Calculated properties

iron arsenide (Fe8As) (space group I4/mmm, No. 139) | r2SCAN meta-GGA | V/N 12.2 Å^3/atom
potassium platinum phosphide (K2PtP2) (space group Cmcm, No. 63) | DFT (PBE) | V/N 28.0 Å^3/atom
RbMn2AsPo (space group Cmcm, No. 63) | r2SCAN meta-GGA | V/N 29.3 Å^3/atom
rubidium sodium palladium hydride (RbNaPdH2) (space group I4mm, No. 107) | r2SCAN meta-GGA | V/N 20.3 Å^3/atom
BaBi2O4 (space group I4/mmm) | r²SCAN+rVV10 | V/N 18.4 Å^3/atom
CsCr3S5 (space group C2/m) | DFT (PBE) | V/N 20.4 Å^3/atom
thallium copper zinc selenide (TlCuZnSe2) (space group I-4m2, No. 119) | r2SCAN meta-GGA | V/N 22.4 Å^3/atom
strontium manganese iron oxide (Sr2MnFeO4) (space group I-42m, No. 121) | r²SCAN+U+rVV10 | V/N 13.9 Å^3/atom
lanthanum gold iodide (La3AuI3) (space group P2_1/m, No. 11) | DFT (PBE) | V/N 38.2 Å^3/atom
sodium platinum arsenide (NaPt4As2) (space group Amm2, No. 38) | r2SCAN meta-GGA | V/N 20.2 Å^3/atom
silver barium yttrium telluride (AgBaYTe3) (space group Cmcm, No. 63) | r2SCAN meta-GGA | V/N 32.8 Å^3/atom; vs experiment: volume = 31.42 Å³/atom (diffraction)
lead lutetium silver sulfide (PbLuAgS3) (space group Cmcm, No. 63) | rev-vdW-DF2 | V/N 22.0 Å^3/atom
rubidium neptunium oxide (RbNpO4) (space group Amm2, No. 38) | DFT (PBE) | V/N 19.6 Å^3/atom
intermetallic RbNaCd2Bi2 (space group Amm2, No. 38) | r2SCAN meta-GGA | V/N 34.5 Å^3/atom
WBr2Cl2 (space group Cmmm, No. 65) | r²SCAN+U+rVV10 | V/N 27.0 Å^3/atom
Mn2GeRuO6 (space group R-3, No. 148) | r²SCAN+U | V/N 10.7 Å^3/atom